Simulation summary

Crystal; Space group; System; Functional; Remark; Calculated energy gap [eV]; experiment
tetragonal Ba2Ag2SeTeF2; P4mm; +3% equibiaxial strain in (100), other strain components zero; TASK; -; 2.32; -
cubic PtCu; Pm-3m; -; mTASK; -; 0.00; -
monoclinic LuNbS4; C2/c; -; r²SCAN; -; 0.47; -
LaScNi2Ga2; C2/m; -; HSE12s; -; 0.00; -
monoclinic CaTaVO6; Cm; -; HISS; -; 4.97; -
orthorhombic Ag2SiTe3; Cmc2_1; -; HSE; -; 1.27; -
trigonal Pt3VSe2Te6; P3m1; -; rVV10; -; 0.00; -
tetragonal Ba2CaLaSb2; P-4m2; -; r2SCAN-L; -; 0.00; -
CoNi3; C2/m; -; HSE; doubtful: the cell isn't fully relaxed; 0.00; -
rhombohedral Al5As4Sb; R3m; at the lattice parameters of Ga5As4Sb; HSE; -; 1.20; -
tetragonal Cs2AgCl; P4/mmm; -; rVV10; -; 0.59; -
orthorhombic CoCu7; Fmmm; -; HSE; -; 0.00; -
monoclinic V4CrW; P2/m; -; HSE; -; 0.00; -
tetragonal cadmium oxide (CdO); I4/m; -; HSE; -; 1.59; CdO (Fm-3m): optical gap 2.3 eV
orthorhombic titanium dioxide (TiO2); Pmmn; -; GGA-PBEsol; -; 3.03; TiO2 (TiO2(B)): band gap 3.0 eV (n-type)
monoclinic Ba2Cu2Cd2S5; C2/m; -; GGA-PBEsol; -; 1.19; band gap 2.21 eV (UV-vis diffuse reflectance)